1. AgIn5Te8 (space group C2, No. 5): r²SCAN theoretical E_g 0.50 eV; vs experimental value: AgIn5Te8 (alloy, I-42m): band gap = 0.99 eV (UV-vis absorption)
2. ScIn2AlO6 (space group R3, No. 146): HSE06 theoretical E_g 4.53 eV
3. hexagonal boron nitride, biaxial ε_∥ = -2%, (0001) plane: HSE06@PBE theoretical E_g 4.98 eV; vs experimental value: unstrained BN (hexagonal, P63/mmc): band gap = 5.95 eV (single crystal, direct)
4. rutile titanium dioxide (space group P4_2/mnm, No. 136): HSEsol theoretical E_g 3.22 eV; vs experimental value: band gap = 3.0 eV (rutile)
5. boron phosphide (space group R-3m, No. 166): PBE0 theoretical E_g 2.13 eV; vs experimental value: BP (F-43m): band gap = 2.1 eV (indirect)
6. Ge4SSe3 (space group Pm, No. 6), pressure: 3 GPa: rev-vdW-DF2 theoretical E_g 0.42 eV; vs experimental value: GeS0.25Se0.75 (alloy, Pnma): band gap = 1.27 eV (nanostructure, diffuse reflectance)
7. W3Ti2Si4 (space group C2/m, No. 12): PBE theoretical E_g 0.00 eV
8. CsYHgSe3 (space group Cmcm, No. 63): LDA theoretical E_g 1.29 eV; vs experimental value: band gap = 2.54 eV (orthorhombic, single crystal, (001) face, measured on (001) crystal face)
9. Al4SbP3 (space group P-43m, No. 215), -1% uniaxial deformation along [001]: HSE06@PBE theoretical E_g 1.17 eV
10. GaInAsSb (space group P3m1, No. 156): HSEsol theoretical E_g 0.00 eV
11. WV3SeTe7 (space group Pm), +1% biaxial strain in the (001) plane: rev-vdW-DF2 theoretical E_g 0.00 eV
12. GaAl2N3 (space group P3m1, No. 156), biaxially strained by +2% in the (11-20) plane, cell otherwise fixed: PBE theoretical E_g 2.62 eV; vs experimental value: GaAl2N3 (alloy, P63mc): band gap = 4.87 eV (film, optical transmittance and reflectance)
13. BaScIr6Si4 (space group P6/mmm, No. 191), pressure: 12 GPa: RPBE theoretical E_g 0.00 eV
14. lithium formate monohydrate (LiCH3O3): r2SCAN+D3(BJ) theoretical E_g 5.86 eV
15. Au4Ga7Al (space group Amm2): PBEsol theoretical E_g 0.00 eV
16. Hf2ZrTiO8 (space group Pm, No. 6), [001] axis strained by -3.6%, remaining dimensions unchanged: MS2 theoretical E_g 3.49 eV
17. ZnHgSeTe (space group R3m, No. 160): HSE06 theoretical E_g 0.27 eV
18. Y2In3AlN6 (space group Amm2, No. 38): LDA (VWN) theoretical E_g 0.52 eV
19. KSrCl3 (space group P4/mbm, No. 127): HSE06@PBE theoretical E_g 6.00 eV
20. Sn3GeO4 (space group Cm): r²SCAN theoretical E_g 0.68 eV
21. InGaN2 (space group P3m1, No. 156): PBEsol+D3 theoretical E_g 0.34 eV; vs experimental value: In0.5Ga0.5N (alloy, wurtzite, P63mc): band gap = 1.75 eV (film, 295 K, optical absorption)
22. CdZn3Se4 (space group R3m, No. 160): PBE theoretical E_g 0.73 eV; vs experimental value: CdZn3Se4 (alloy, F-43m): band gap = 2.46 eV (film, 15 K, photoluminescence)
23. LiAlPb2O6 (space group Pmm2, No. 25), with the lattice vectors of LiAlSn2O6: PBE theoretical E_g 0.00 eV
24. NaSb (space group P6_3/mmc, No. 194): r²SCAN theoretical E_g 0.00 eV; vs experimental value: NaSb (P21/c): band gap = 0.82 eV
25. In3ScO6 (space group R3, No. 146), with the lattice vectors of In3GaO6: PBEsol theoretical E_g 2.36 eV
26. Sc8InGaAl2N12 (space group P-1), -1.5% biaxial strain in the (001) plane: HSE06 theoretical E_g 1.89 eV
27. ScGaN2 (space group P3m1, No. 156): GW (G₀W₀@PBE) theoretical E_g 3.08 eV
28. CaTiAsBr (space group Pmm2): r²SCAN theoretical E_g 0.00 eV
29. Ga4P3As (space group Pmm2, No. 25): revTPSS theoretical E_g 1.27 eV; vs experimental value: GaP0.75As0.25 (alloy, F-43m): band gap = 2.12 eV (300 K, indirect, single-crystal epitaxial film, optical measurement)
30. 6H-silicon carbide (space group P6_3mc, No. 186), initial structure: P63mc, variant 2: PBE theoretical E_g 2.01 eV; vs experimental value: band gap = 3.03 eV (6H, 0 K, indirect)
31. GeSc2SeTe3 (space group Imm2, No. 44), -0.8% uniaxial deformation along [010]: PBE (remark: doubtful: the gap is so narrow that the bands may be crossed or inverted) theoretical E_g 0.14 eV
32. NbWGe2Si2 (space group Cm, No. 8), biaxial ε_∥ = +2%, (001) plane: r²SCAN theoretical E_g 0.00 eV